1. SrCaLa4In2N2 (space group I4/mmm): r²SCAN (remark: doubtful: the cell and its end members may not have kept one structure) mixing energy relative to SrLa2InN and CaLa2InN in the P4/mmm structure 2.157 meV/atom
2. Cs2AlCl5 (space group P4/mmm): DSH theoretical band gap 7.65 eV
3. In3PS3 (space group #8): r2SCAN+SOC (remark: doubtful: it includes the strain energy of another functional's geometry) E_form -0.62 eV/atom
4. FeLaBaO4 (space group #107): PBEsol+SOC (remark: doubtful: the result may owe much to the strain of another method's geometry) electronic DOS in a window of about ±0.2 eV centered on the Fermi energy 0.471 states/eV per atom, maximum spin magnetic moment on a single atom 3.200 μB
5. CaSrCl4 (space group #123), (1,1) superlattice: r²SCAN bulk modulus B 41 GPa
6. AlGa3NAs3 (space group #6): SOGGA11 theoretical band gap 0.00 eV
7. tetragonal cesium superoxide (space group #139): rev-vdW-DF2 mean atomic volume 22.8 Å³ per atom [experiment: volume 24.55 Å³/atom (diffraction)]
8. GaAl3PAs3 (space group P3m1): GGA-PBEsol (remark: doubtful) relative permittivity εr (electronic contribution, averaged over directions) 9.996, directionally averaged long-wavelength refractive index 3.162
9. GaTi4C2As (space group #187): PET-OMAD-S (machine-learned potential) G_Hill 95.86 GPa, E_VRH 236.5 GPa, elastic stiffness coefficient c11 256.8 GPa, elastic stiffness coefficient c12 92.65 GPa, elastic stiffness coefficient c13 94.24 GPa, elastic stiffness coefficient c33 256.9 GPa
10. MoTi4S5Se5 (space group #156): r2SCAN+rVV10 lowest zone-center optical phonon frequency (negative if imaginary) 17.61 cm⁻¹
11. BaSrSc2Te6 (space group Cm): GGA-PBEsol (remark: doubtful) relative permittivity εr (electronic contribution, averaged over directions) 10.27, directionally averaged long-wavelength refractive index 3.205
12. Te3SeO8 (space group #40): r2SCAN+D4 (remark: doubtful) hole effective mass (harmonic mean over directions) 1.363 m_e
13. MgCd4S4Se (space group #160), biaxially strained by +2.4% in the (11-20) plane: r²SCAN mean atomic volume 26.1 Å³ per atom
14. SnCo4Ge7 (space group #215): SevenNet-0 (machine-learned potential) G_Hill 11.78 GPa, E_VRH 34.11 GPa, frequency of the highest optical mode at Γ in the computed cell 220.1 cm⁻¹, mixing energy relative to CoSn2 and CoGe2 in the Fm-3m structure 17.11 meV/atom, νH 0.448, speed of sound (longitudinal, polycrystalline) 4.068 km s⁻¹
15. Ga5InAs6 (space group #157): PET-OMAD-S (machine-learned potential) G_Hill 34.88 GPa, E_VRH 88.12 GPa, elastic stiffness coefficient c11 111.1 GPa, elastic stiffness coefficient c12 45.14 GPa, elastic stiffness coefficient c13 28.47 GPa, elastic stiffness coefficient c33 131.8 GPa
16. TaMo2TiSi4 (space group #25), -3% [010] uniaxial strain: r²SCAN cell parameter a 3.160 Å, b-axis length 7.726 Å, c 4.853 Å, mass density 7.471 g/cm3, mean NN distance 2.571 Å, minimum first-shell distance around Si 2.553 Å